DFT results

When Cu2PdCo5 (#160) is calculated with SevenNet-l3i5 (machine-learned potential) (remark: without LO-TO splitting), the highest phonon wavenumber at q = 0 (without LO–TO splitting) is 302 cm-1. We ran HSE06 hybrid DFT on ZnCu2W (#123) (remark: without LO-TO splitting) and found that its highest phonon wavenumber at q = 0 (without LO–TO splitting) is 225 cm-1. We ran DFT (PBEsol) on AlTl2Mn5 (#139) (remark: not the ground state; without LO-TO splitting) and found that its highest phonon wavenumber at q = 0 (without LO–TO splitting) is 358 cm-1. When Al5N3As2 (#5) is calculated with MACE-MPA-0+D3(BJ) (machine-learned potential) (remark: without LO-TO splitting), the highest phonon wavenumber at q = 0 (without LO–TO splitting) is 623 cm-1. When ZnPb4Se2Te3 (#107) is calculated with PET-OMat-S (machine-learned potential) (remark: without LO-TO splitting), the highest phonon wavenumber at q = 0 (without LO–TO splitting) is 159 cm-1. We ran vdW-DF-C09 on CsRb3S2 (P-4m2) (remark: without LO-TO splitting) and found that its highest phonon wavenumber at q = 0 (without LO–TO splitting) is 194 cm-1. Experiment gives unstrained TiO2 (anatase, I41/amd) a highest zone-centre phonon of 639 cm⁻¹ (powder, Raman). When anatase titanium dioxide (#141) ((001) in-plane biaxial strain of -3%) is calculated with DFT (PBEsol) (remark: without LO-TO splitting), the highest phonon wavenumber at q = 0 (without LO–TO splitting) is 692 cm-1. We ran HSE06+D3(BJ) on Ti2SiSbTe2 (P-4m2) (remark: without LO-TO splitting) and found that its highest phonon wavenumber at q = 0 (without LO–TO splitting) is 334 cm-1. When Ag4Au2Pt (#65) is calculated with MACE-MPA-0 (machine-learned potential) (remark: without LO-TO splitting), the highest phonon wavenumber at q = 0 (without LO–TO splitting) is 158 cm-1. We ran r2SCAN+D3(BJ) on C22H12N2O2S (#2) (under an applied pressure of 4 GPa) (remark: doubtful: the cell isn't fully relaxed; without LO-TO splitting) and found that its highest phonon wavenumber at q = 0 (without LO–TO splitting) is 3300 cm-1. When Sc2In2GaN5 (R-3m) is calculated with PET-OMat-S (machine-learned potential) (remark: without LO-TO splitting), the highest phonon wavenumber at q = 0 (without LO–TO splitting) is 617 cm-1. We ran DFT (PBEsol) on FeBa2H6 (#225) (remark: without LO-TO splitting) and found that its highest phonon wavenumber at q = 0 (without LO–TO splitting) is 1623 cm-1. We ran DFT (PBEsol) on TaNb2C2 (#15) (remark: without LO-TO splitting) and found that its highest phonon wavenumber at q = 0 (without LO–TO splitting) is 696 cm-1. We ran PET-OMat-S (machine-learned potential) on Pb2Cu2YBa (#164) (remark: without LO-TO splitting) and found that its highest phonon wavenumber at q = 0 (without LO–TO splitting) is 154 cm-1. We ran r2SCAN+D3(BJ) on C26H16 (#2) (under an applied pressure of 2 GPa) (remark: without LO-TO splitting) and found that its highest phonon wavenumber at q = 0 (without LO–TO splitting) is 3213 cm-1. When C10H4Cl4N2O2 (#15) (under an applied pressure of 3 GPa) is calculated with r2SCAN+D3(BJ) (remark: without LO-TO splitting), the highest phonon wavenumber at q = 0 (without LO–TO splitting) is 3216 cm-1. When Mn6LuSe8 (#225) is calculated with DFT (PBEsol) (remark: not the ground state; without LO-TO splitting), the highest phonon wavenumber at q = 0 (without LO–TO splitting) is 241 cm-1. When Ni2Nb3 (#194) is calculated with DFT (PBEsol) (remark: without LO-TO splitting), the highest phonon wavenumber at q = 0 (without LO–TO splitting) is 263 cm-1. When CuAu5In2 (Pmm2) is calculated with MACE-MPA-0 (machine-learned potential) (remark: without LO-TO splitting), the highest phonon wavenumber at q = 0 (without LO–TO splitting) is 141 cm-1. We ran SevenNet-l3i5 (machine-learned potential) on Ta2La4O11 (#2) (remark: without LO-TO splitting) and found that its highest phonon wavenumber at q = 0 (without LO–TO splitting) is 803 cm-1. We ran SevenNet-0 (machine-learned potential) on ZnPb2STe2 (#139) (remark: without LO-TO splitting) and found that its highest phonon wavenumber at q = 0 (without LO–TO splitting) is 262 cm-1. When TiTcPdAl (F-43m) is calculated with DFT (PBEsol) (remark: without LO-TO splitting), the highest phonon wavenumber at q = 0 (without LO–TO splitting) is 308 cm-1. When vacancy-ordered double perovskite rubidium hexachloroplatinate is calculated with DFT (PBEsol) (remark: without LO-TO splitting), the highest phonon wavenumber at q = 0 (without LO–TO splitting) is 339 cm-1. When unstrained SiC (3-layer polytype, F-43m) is measured, the highest zone-centre phonon is 795 cm⁻¹ (Raman). When 36H-silicon carbide ((0001) in-plane biaxial strain of +0.5%) is calculated with DFT (PBEsol) (remark: without LO-TO splitting), the highest phonon wavenumber at q = 0 (without LO–TO splitting) is 944 cm-1. We ran DFT (PBEsol) on lithium zinc arsenide (#186) (remark: without LO-TO splitting) and found that its highest phonon wavenumber at q = 0 (without LO–TO splitting) is 311 cm-1. When Bi2ScSe4 (#166) is calculated with GFN1-xTB (tight binding) (remark: doubtful: it relaxed to a cell whose proportions differ from the given one's by over 8%; without LO-TO splitting), the highest phonon wavenumber at q = 0 (without LO–TO splitting) is 229 cm-1. We ran MACE-MPA-0 (machine-learned potential) on Pd5Ge (Cmme) (remark: without LO-TO splitting) and found that its highest phonon wavenumber at q = 0 (without LO–TO splitting) is 221 cm-1. When Ag3PdSc4 (#123) is calculated with HSE06 hybrid DFT (remark: without LO-TO splitting), the highest phonon wavenumber at q = 0 (without LO–TO splitting) is 239 cm-1. When Ag6Rh (#139) is calculated with PET-OMat-S (machine-learned potential) (remark: without LO-TO splitting), the highest phonon wavenumber at q = 0 (without LO–TO splitting) is 185 cm-1. When V3Nb (#129) is calculated with SevenNet-l3i5 (machine-learned potential) (remark: without LO-TO splitting), the highest phonon wavenumber at q = 0 (without LO–TO splitting) is 234 cm-1. We ran MACE-MPA-0 (machine-learned potential) on Sn6Cu3Pd2Co (#156) (remark: without LO-TO splitting) and found that its highest phonon wavenumber at q = 0 (without LO–TO splitting) is 205 cm-1. We ran MACE-MPA-0 (machine-learned potential) on Y4PbCaO8 (#216) (remark: without LO-TO splitting) and found that its highest phonon wavenumber at q = 0 (without LO–TO splitting) is 506 cm-1.